DFT results

Experiment gives Ta (P-421m) a volume of 18.44 Å³/atom (295 K, diffraction).
Q: What does PBEsol give for hcp Ta [P63/mmc]?
A: The average volume per atom is 18.1 Å³/atom.

In experiments on unstrained ZnS (P63mc), the volume is 19.81 Å³/atom (diffraction).
Task: estimate the PET-OMat-S (machine-learned potential) result for wurtzite ZnS [P63mc] (-2% biaxial strain in the (0001) plane).
Answer: average volume per atom 19.7 Å³/atom

Experimentally, unstrained LiNbO3 (R-3) has a highest zone-centre phonon of 738 cm⁻¹ (powder, Raman scattering).
Task: estimate the PBEsol result for LiNbO3 [P4mm] (+1.12% shear strain between [001] and [110]) (remark: without LO-TO splitting).
Answer: highest phonon wavenumber at q = 0 (without LO–TO splitting) 747 cm⁻¹

Task: estimate the r2SCAN result for WMo₃N₂ [C2/m, #12] (biaxially strained by -2% in the (010) plane).
Answer: density of states within about 0.4 eV of the Fermi energy 0.546 states/eV per atom, energy relative to the unstrained structure 18.87 meV per atom and average in-plane normal stress (+ tensile, − compressive) -12.40 GPa

Task: estimate the PBE result for Pt₅Pd₂NiSi₈ [Pm, #6] (ε_[010] = -1.2%, uniaxial).
Answer: average volume per atom 14.9 Å³/atom

Q: What does vdW-DF-cx give for GaAl2BN4 [Pmm2]?
A: The reciprocal of the direction-averaged inverse hole effective mass is 0.699 mₑ.

Q: What does PBEsol give for BaPbZr₂O₆ [Pmm2, #25] (ε_[010] = -0.5%, uniaxial)?
A: The energy relative to the unstrained structure is 0.272 meV per atom and the σ_uniaxial (tensile > 0) is -1.133 GPa.

Q: What does PBE give for MoNbRu2 [I4/mmm] (+1.8% shear strain between [001] and [110])?
A: The average nearest-neighbor distance ⟨d_NN⟩ is 2.741 Å, the shortest bond length from Mo to its first coordination sphere is 2.741 Å and the maximum first-shell bond length around molybdenum is 2.860 Å.